Simulation summary

Crystal & Symmetry & Case & experiment & Theory & Remark & Result \\
\hline
Cd3SSeTe & Cc & - & - & r2SCAN+rVV10 & doubtful: it includes the strain energy of another functional's geometry & heat of formation -0.7 eV/atom \\
ScInAl2O6 & R3 & - & - & GW (G₀W₀@PBE) & - & calculated smallest valence-to-conduction band gap at the same k-point 5.674 eV \\
Tl2SbBi & P4/mmm & [001] axis strained uniaxially by +1% & - & PBE & - & average DOS within approximately ±0.2 eV of the Fermi level 0.508 states/eV per atom; Fermi-surface average of v_F 6.443 10⁵ m/s \\
wurtzite beryllium telluride & P63mc & - & BeTe (zincblende, F-43m): band gap 2.7 eV & LDA & - & calculated band gap E_g 2.0 eV \\
Pb2MoO5 (dilead molybdate) & C2/m & [010] axis strained uniaxially by +1% & - & LDA & doubtful & electron band mass 1.27 m0 \\
beta-tin selenide & - & - & SnSe (orthorhombic, distorted NaCl, Pnma): hole mass 0.15 m_e & LAK & - & hole effective mass (harmonic mean over directions) 0.121 m0 \\
L12 MnPt3 & - & - & - & optB88-vdW & - & average DOS within approximately ±0.2 eV of the Fermi level 0.815 states/eV per atom; spin polarisation in the vicinity of the Fermi level 18.22 %; isotropic shear modulus μ (Hill approximation) 80.94 GPa; Hill Young's modulus E_H 215.7 GPa; elastic tensor component C11 282.6 GPa; elastic tensor component C12 181.0 GPa \\
TiCoSi4 & Amm2 & - & - & PET-OMat-S (machine-learned potential) & - & heat of formation -0.3 eV/atom \\
Ag2TaNbO6 & R3 & +2.4% isotropic strain within the (0001) plane & - & PBEsol & - & hole effective mass (harmonic mean over directions) 2.158 m0; strain energy E_s 9.225 meV atom⁻¹; average of the two in-plane principal stresses (tension taken as positive) 5.204 GPa \\
SiO2 & P6422 & -2.4% biaxial strain in the (0001) plane & unstrained SiO2 (amorphous, fused silica): band gap 9.0 eV (298 K) & r2SCAN & - & calculated band gap E_g 6.3 eV \\
orthorhombic indium monosulfide & - & -1.5% isotropic strain within the (001) plane & - & r2SCAN & doubtful: it includes the strain energy of another functional's geometry & strain energy E_s 10.75 meV atom⁻¹ \\
La2Mn2O3Se2 & I4/mmm & [100] axis strained uniaxially by -3% & unstrained La2Mn2O3Se2 (I4/mmm): optical gap 1.38 eV (powder, absorption onset) & HSE03 & doubtful: the step to a band edge, which was taken from another method's bands, may not hold here & calculated band gap E_g 2.2 eV \\
MgZnO2 & P-4m2 & -2% isotropic strain within the (001) plane & - & SevenNet-l3i5 (machine-learned potential) & - & strain energy E_s 3.169 meV atom⁻¹; average of the two in-plane principal stresses (tension taken as positive) -2.118 GPa \\
YAl3N4 & Cmmm & - & - & LDA & - & calculated smallest valence-to-conduction band gap at the same k-point 1.630 eV \\
Fe2CoPd & P4/mmm & applied [100]–[001] shear of +1.5% & - & PBEsol & - & mean nearest-neighbour distance 2.542 Å; shortest center-to-vertex distance in the Pd coordination polyhedron 2.542 Å; maximum distance from Pd to its first-shell neighbors 2.602 Å \\
Au4Li & R-3m & -0.5% biaxial strain in the (0001) plane & - & SevenNet-l3i5 (machine-learned potential) & - & atomic volume 17 Å³ per atom \\
EuCa2InN3 & Cmcm & - & - & PBE+U & - & maximum spin magnetic moment on a single atom 6.610 μB \\
PbSnO3 (lead metastannate) & Pm-3m & lattice fixed to that of PbTiO3 & - & vdW-DF-C09 & - & electron band mass 0.28 m0 \\
SnS2 (tin disulfide) & - & 2D sheet, biaxially strained in plane by +0.75% & - & LDA & without LO-TO splitting & top zone-centre optical mode 356 cm^-1 \\
Al2PAs & R3m & +2% equibiaxial strain in (0001), other strain components zero & - & PBE+D3(BJ) & - & calculated band gap E_g 1.5 eV \\
Sn2Ge2SeS2Te & Pm & [001] axis strained uniaxially by +0.8% & - & PBE0@PBE & - & calculated smallest valence-to-conduction band gap at the same k-point 1.579 eV \\
rock-salt cesium chloride & - & - & a = 6.94 Å (β, NaCl type), density 3.23 g/cm³ (halite type, high-temperature phase) & PBEsol & - & unit-cell parameter a 6.886 Å; density ρ 3.425 g/cm³; mean nearest-neighbour distance 3.443 Å; min. NN distance for Cs 3.443 Å \\
Be3ZnO4 & I-42m & +1.5% biaxial strain in the (001) plane & - & GW (G₀W₀@PBE) & - & calculated band gap E_g 6.8 eV \\
Zr4SSe5Te2 & Pm & - & - & LDA & - & average DOS within approximately ±0.4 eV of the Fermi level 0.467 states/eV per atom \\
Ti2PtPdSi2 & Pmn21 & +2% isotropic strain within the (100) plane & - & r2SCAN & - & unit-cell parameter a 3.712 Å; unit cell dimension b 6.471 Å; cell length c 7.514 Å; density ρ 8.343 g/cm³; mean nearest-neighbour distance 2.499 Å; shortest center-to-vertex distance in the Si coordination polyhedron 2.424 Å \\
Al4GeO8 & C2/m & - & - & MACE-MPA-0 (machine-learned potential) & - & atomic volume 10 Å³ per atom \\
CaRuO3 (calcium ruthenium trioxide) & I4/mcm & lattice fixed to that of SrRuO3 & - & r2SCAN & - & net magnetization 0.4 μB/atom \\
ThSbSe & P4/nmm & on the lattice of ThSbTe & - & r2SCAN & - & calculated band gap E_g 0.0 eV \\
Au (gold) & Fm-3m & - & - & LDA+SOC & - & average DOS within approximately ±0.2 eV of the Fermi level 0.299 states/eV per atom; Fermi-surface average of v_F 12.86 10⁵ m/s \\
ReMoS2Te2 & P3m1 & - & - & optB88-vdW & - & average DOS within approximately ±0.2 eV of the Fermi level 0.525 states/eV per atom \\
TaRhCu2 & P4/mmm & - & - & SevenNet-0 (machine-learned potential) & without LO-TO splitting & top zone-centre optical mode 240 cm^-1 \\
InGa5PAs5 & Cm & - & - & GFN1-xTB (tight binding) & without LO-TO splitting & top zone-centre optical mode 324 cm^-1 \\